Simulation summary

formula & symmetry & system & functional & remark & result & measured \\
\hline
CsKLi$_{2}$ZrSe$_{4}$ & P2, no. 3 & -2% [100] uniaxial strain & DD-PBE0 & - & computed minimum direct energy gap 4.179 eV & - \\
Ge$_{2}$BiInTe$_{5}$ & Cm, no. 8 & - & PET-OMat-S (machine-learned potential) & - & V/N 33.6 A^3/atom & - \\
MgCd$_{2}$Zn$_{2}$Te$_{5}$ & I$\bar{4}$m2, no. 119 & - & DFT (PBEsol) & - & frequency of the lowest Γ-point optical mode (negative values denote imaginary frequencies) 30.03 1/cm & - \\
Bi$_{3}$GaO & Pm$\bar{3}$m, no. 221 & - & MACE-MPA-0 (machine-learned potential) & - & frequency of the lowest Γ-point optical mode (negative values denote imaginary frequencies) -30.93 1/cm & - \\
LiAgIn$_{2}$S$_{4}$ & I$\bar{4}$, no. 82 & - & hybrid DFT (HSE06) & - & calculated density 4.116 g/cc; average nearest-neighbour interatomic distance 2.476 Å; a 5.819 Å; c-axis lattice parameter 11.26 Å; mean Li-site bond distance (CN = 4) 2.458 Å & - \\
AuAg$_{2}$Zn & I4/mmm, no. 139 & - & DFT (PBEsol) & - & computed energy band gap 0.00 eV & - \\
Sc$_{3}$Pb & P6$_{3}$/mmc, no. 194 & - & PET-OMat-S (machine-learned potential) & without LO-TO splitting & highest optical phonon frequency at Γ 222 1/cm & - \\
MnCd$_{3}$O$_{4}$ & Pmmm, no. 47 & - & DFT (PBEsol) & - & ΔH$_{f}$ -1.09 eV atom⁻¹ & - \\
Gd$_{2}$MnFe$_{2}$ & Immm, no. 71 & - & PET-OMat-S (machine-learned potential) & without LO-TO splitting & highest optical phonon frequency at Γ 209 1/cm & - \\
VNi & Cmmm, no. 65 & keeping the VRh lattice & SevenNet-l3i5 (machine-learned potential) & without LO-TO splitting & highest optical phonon frequency at Γ 208 1/cm & - \\
Ag$_{2}$ZnGeTe$_{4}$ & I$\bar{4}$, no. 82 & - & DFT (PBEsol) & - & bulk modulus 49 GPa & - \\
Cd$_{2}$HgS$_{2}$Se & P1, no. 1 & - & r2SCAN+D3(BJ) & - & speed of sound (shear waves, polycrystal) 1.678 km s⁻¹; Debye temperature from elastic constants 196.1 K & - \\
ZrOs & R-3m & - & DFT (PBEsol) & - & a 4.593 Å; c-axis lattice parameter 5.628 Å; calculated density 13.64 g/cc; average nearest-neighbour interatomic distance 2.813 Å; mean Zr–neighbor distance (8 nearest neighbors) 2.813 Å & - \\
Ga$_{2}$AlIn$_{2}$Sb$_{5}$ & R3m, no. 160 & - & DFT (r2SCAN) & - & V/N 31.5 A^3/atom & - \\
C (carbon) & Fd$\bar{3}$m, no. 227 & +1.5% isotropic strain within the (110) plane & LCBOP (force field) & - & E$_{strained}$ − E$_{unstrained}$ 9.366 meV per atom; mean in-plane stress σ$_{∥}$ (positive = tensile) 17.06 GPa & - \\
CaPdZn$_{6}$ & P4/mmm, no. 123 & - & DFT (r2SCAN) & without LO-TO splitting & highest optical phonon frequency at Γ 214 1/cm & - \\
ZnGeN2 & I-42d & -0.5% biaxial strain in the (001) plane & N12 & - & V/N 11.2 A^3/atom & unstrained ZnGeN2 (Pna21): volume = 11.40 Å³/atom (diffraction) \\
BaPt$_{3}$Ga$_{4}$ & P4/mmm, no. 123 & - & DFT (PBEsol) & - & computed energy band gap 0.00 eV & - \\
ZrSHCl & R3m & -2.4% uniaxial strain along [1-100] & DFT (LDA) & - & E$_{strained}$ − E$_{unstrained}$ 5.470 meV per atom; applied uniaxial stress (σ > 0 for tension) -4.671 GPa & - \\
Zn$_{2}$SnGeN$_{4}$ & I$\bar{4}$, no. 82 & - & DFT (PBEsol) & doubtful & static dielectric constant κ 12.4 & - \\
VFe$_{2}$Cu & I$\bar{4}$m2, no. 119 & - & DFT (PBEsol) & doubtful; without LO-TO splitting & highest optical phonon frequency at Γ 292 1/cm & - \\
Cd$_{4}$SrO$_{5}$ & I4/m, no. 87 & - & DFT (PBEsol) & without LO-TO splitting & highest optical phonon frequency at Γ 425 1/cm & - \\
ordered SnSe$_{1.5}$S$_{0.5}$ & Fmm2, no. 42 & - & vdW-DF-C09 & - & V/N 25.1 A^3/atom & - \\
Cd$_{2}$Al$_{2}$SiGeN$_{6}$ & P1, no. 1 & - & LMBJ & - & directionally averaged hole effective mass (harmonic mean) 1.657 m₀ & - \\
BaSrPd$_{4}$Sn$_{4}$ & P$\bar{1}$, no. 2 & - & hybrid DFT (HSE06) & - & near-Fermi-level density of states (DOS, window half-width ≈ 0.4 eV) 0.365 states/eV per atom & - \\
ZrHfN2 & R-3m & - & DFT (PBEsol) & - & bulk resistivity at room temperature 12.7 uOhm cm & - \\
Cu3AsSe3S & R3m & at 2 GPa & hybrid DFT (HSE06) & - & near-Fermi-level density of states (DOS, window half-width ≈ 0.2 eV) 0.126 states/eV per atom & - \\
TiPtGe & P6$_{3}$mc, no. 186 & - & hybrid DFT (HSE06) & without LO-TO splitting & highest optical phonon frequency at Γ 273 1/cm & - \\
Sr$_{2}$ScBiO$_{6}$ & I4/m, no. 87 & - & DFT (r2SCAN) & - & ΔH$_{f}$ -2.67 eV atom⁻¹ & - \\
BaEu$_{4}$Na & P4/mmm, no. 123 & - & DFT (PBEsol) & - & calculated density 5.188 g/cc; average nearest-neighbour interatomic distance 3.764 Å; a 3.904 Å; c-axis lattice parameter 16.13 Å; mean Na-site bond distance (CN = 12) 3.797 Å & - \\
Y$_{2}$SiMoO$_{8}$ & I$\bar{4}$, no. 82 & - & DFT (PBEsol) & - & frequency of the lowest Γ-point optical mode (negative values denote imaginary frequencies) 85.73 1/cm; average high-frequency dielectric constant 4.758; polarization-averaged long-wavelength refractive index 2.181; signed birefringence (n$_{ε}$ − n$_{ω}$) -0.095 & - \\
SrAgLiGe$_{2}$ & I$\bar{4}$m2, no. 119 & - & PET-OMat-S (machine-learned potential) & - & V/N 21.6 A^3/atom & - \\